First-principles data

When Cu [Fm-3m] (+1.6% biaxial strain in the (001) plane) is calculated with CHGNet 0.3.0 (machine-learned potential), the volume per atom is 11.9 A^3/atom. Measurements on unstrained Cu (Fm-3m) find a volume of 11.81 Å³/atom (diffraction).
We ran MACE-MPA-0+D3(BJ) (machine-learned potential) on KAgBrI [R3m, rhombohedral] (at 1.5 GPa) and found that its volume per atom is 30.0 A^3/atom.
When IrNi3Sn4 [R3m, rhombohedral] is calculated with PET-OMat-S (machine-learned potential), the volume per atom is 17.5 A^3/atom.
We ran PBEsol on zinc-blende AlP [F-43m, cubic] and found that its volume per atom is 20.5 A^3/atom.
When MnCrGa2 [Fm-3m, cubic] is calculated with MACE-MPA-0 (machine-learned potential), the volume per atom is 14.2 A^3/atom.
When Cd8SSe4Te3 [P3m1, trigonal] is calculated with PET-OMat-S (machine-learned potential), the volume per atom is 31.7 A^3/atom.
When Cs2PtC2 [P-3m1] (+1.5% uniaxial strain along [0001]) is calculated with PBEsol, the volume per atom is 28.5 A^3/atom. Measurements on unstrained Cs2PtC2 (P-3m1) find a volume of 28.71 Å³/atom (diffraction).
We ran r2SCAN on ZrN [P63/mmc, hexagonal] (+0.5% uniaxial strain along [0001]) and found that its volume per atom is 12.1 A^3/atom. As measured, unstrained ZrN (Fm-3m) has a volume of 11.99 Å³/atom (diffraction).
When In2GaAlS6 [Cm, monoclinic] is calculated with PBEsol, the volume per atom is 20.7 A^3/atom.
When InGaN2 [R3m, rhombohedral] is calculated with MACE-MPA-0+D3(BJ) (machine-learned potential), the volume per atom is 13.5 A^3/atom.
When Sc2InAl2N5 [R-3m, rhombohedral] (-2.4% biaxial strain in the (11-20) plane) is calculated with PBE, the volume per atom is 10.2 A^3/atom.
When ε-TaN [P-62m, hexagonal] (-1.6% uniaxial strain along [0001]) is calculated with PBEsol, the volume per atom is 11.1 A^3/atom. As measured, unstrained TaN (P-62m) has a volume of 11.34 Å³/atom (diffraction).
When Hf2GeSiO8 [Cmm2, orthorhombic] is calculated with optB86b-vdW, the volume per atom is 10.6 A^3/atom.
We ran PBEsol on VNbSe4 [P21/c] and found that its volume per atom is 19.9 A^3/atom.
We ran r2SCAN on BaZn [Pm-3m, cubic] and found that its volume per atom is 34.4 A^3/atom.
We ran r2SCAN+rVV10 on Ge2Sb4Se3Te5 [R3m, rhombohedral] and found that its volume per atom is 28.0 A^3/atom.
When Ag3Cu3Sn2 [Pmm2, orthorhombic] is calculated with PET-OMat-S (machine-learned potential), the volume per atom is 17.1 A^3/atom.
When Mg7Se2Te5 [R3m, rhombohedral] is calculated with PBE, the volume per atom is 32.2 A^3/atom.
When Sb4GaAlAs6 [P3m1] is calculated with MACE-MPA-0 (machine-learned potential), the volume per atom is 31.0 A^3/atom.
When K2FeP2O7 [P-421m] is calculated with PBE+U, the volume per atom is 15.8 A^3/atom.
We ran PBEsol on W2GeSi3 [Aem2, orthorhombic] and found that its volume per atom is 13.8 A^3/atom.
When MgCd2Zn2O5 [R3m, rhombohedral] is calculated with PBE+D3(BJ), the volume per atom is 13.9 A^3/atom.
When Hf4Al2CN [P-3m1, trigonal] is calculated with PET-OMat-S (machine-learned potential), the volume per atom is 16.3 A^3/atom.
We ran PBE on La2Co2AlAs [P4mm, tetragonal] (+1.5% biaxial strain in the (001) plane) and found that its volume per atom is 21.3 A^3/atom.